Calculated properties

## Nb6PdGa in P-3, no. 147
r2SCAN results
formation energy per atom: -0.2 eV/atom

## Al7NSb6 in I-4m2, no. 119
MS0 results
mean atomic volume: 26 Å^3/atom

## Nb5Se3S in Cm
r2SCAN results
average distance from the Nb site to its first coordination shell: 2.738 Å

## V3Co4Ge2Si2 in Immm, no. 71
HSE06 results
mean atomic volume: 12 Å^3/atom

## Nb3Mo2WC2N4 in Cm, no. 8
HSE12s results
mean atomic volume: 10 Å^3/atom

## RhCo5Ni4 in P3m1, no. 156
PBEsol results
unit cell dimension a: 2.499 Å
cell parameter along the c axis: 20.00 Å
mass per unit volume: 9.709 g/cc
avg. NN distance r_NN: 2.435 Å
shortest Ni–neighbor distance in the first coordination shell: 2.429 Å
maximum distance from Ni to its first-shell neighbors: 2.586 Å

## ordered Ge0.8Sn0.2O in I4, no. 79
vdW-DF-cx results
remark: doubtful
directionally averaged hole effective mass (harmonic mean): 1.621 mₑ

## Zr2SnS6 in P-3m1, no. 164, -3.6% (0001) biaxial strain, out-of-plane dimension fixed
PET-MAD-S 1.6+D3(BJ) (machine-learned potential) results
E_strained − E_unstrained: 32.34 meV per atom
average in-plane normal stress (+ tensile, − compressive): -6.720 GPa

## Ni3Cu2Ga in Cmmm, no. 65, under uniaxial strain of +3% in the [001] direction
WC results
theoretical E_gap: 0.0 eV

## ZnCN2 (zinc cyanamide) in R-3m, no. 166
rSCAN results
remark: doubtful
directionally averaged hole effective mass (harmonic mean): 0.873 mₑ

## IrBiSe in P213, no. 198, under uniaxial strain of +0.8% in the [111] direction
HSE06 results
mean atomic volume: 21 Å^3/atom

## K2PdF3I in Amm2
r2SCAN results
remark: doubtful
directionally averaged hole effective mass (harmonic mean): 0.782 mₑ

## Nb10Pb7 in P-31m, no. 162
LDA results
mean density of states in a window of roughly ±0.4 eV centred on E_F: 0.670 states/eV per atom

## CsNbO3 (caesium niobate) in R3m, no. 160
PBEsol results
frequency of the lowest Γ-point optical mode (negative values denote imaginary frequencies): 153.2 cm⁻¹
mean high-frequency relative permittivity: 4.955
directionally averaged long-wavelength refractive index: 2.226
birefringence (n_e − n_o): -0.190

## CoPdSi in P4/nmm, no. 129
SevenNet-0 (machine-learned potential) results
formation energy per atom: -0.6 eV/atom

## Gd3Pt2In3 in P-62m, no. 189
SevenNet-0 (machine-learned potential) results
elastic constant C44: 24.54 GPa
isotropic Poisson ratio (VRH): 0.380
polycrystalline longitudinal sound velocity: 3.148 km s⁻¹
polycrystalline transverse sound velocity: 1.386 km s⁻¹
Θ_D (elastic): 160.8 K

## TaPd6Bi in P4/mmm, no. 123
r2SCAN results
mean atomic volume: 16 Å^3/atom

## C20H16Br4FeS8Se8 in P-1, -2.4% biaxial strain in the (010) plane
LDA results
mean density of states in a window of roughly ±0.4 eV centred on E_F: 0.117 states/eV per atom
DOS spin polarization near E_F: -41.38 %
maximum atom-resolved spin moment: 3.482 μB

## Sc2GeO5 in C2/c, +2% uniaxial strain along [010]
rigid-ion Morse (force field) results
mean atomic volume: 13 Å^3/atom
experimental value: unstrained Sc2GeO5 (C2/c): volume = 12.69 Å³/atom (diffraction)

## Ti2Nb2WRu3 in P4mm, no. 99, P4mm ordering, 33% unlike pairs
r2SCAN results
theoretical E_gap: 0.0 eV

## CrIr in P4/mmm, no. 123
GAM results
remark: doubtful: a missing or small moment may come from starting with too little spin, or none
mean density of states in a window of roughly ±0.2 eV centred on E_F: 0.995 states/eV per atom
average electron speed at the Fermi level: 3.925 10⁵ m/s
isotropic shear modulus μ (Hill approximation): 197.6 GPa
VRH-averaged elastic modulus E: 482.1 GPa
elastic constant C11: 653.7 GPa
elastic constant C12: 16.00 GPa

## Ag3BiO4 in Aem2, no. 39
PBEsol results
mean density of states in a window of roughly ±0.4 eV centred on E_F: 0.384 states/eV per atom
ΔE vs. I-42m order: -125.7 meV per atom

## RbNa2P in Pmmn
r2SCAN results
electron effective mass m*: 0.15 mₑ

## Nb3Zr3VBi2 in P-62m, no. 189
PET-OMat-S (machine-learned potential) results
elastic constant C44: 54.58 GPa
isotropic Poisson ratio (VRH): 0.328
polycrystalline longitudinal sound velocity: 4.263 km s⁻¹
polycrystalline transverse sound velocity: 2.157 km s⁻¹
Θ_D (elastic): 260.2 K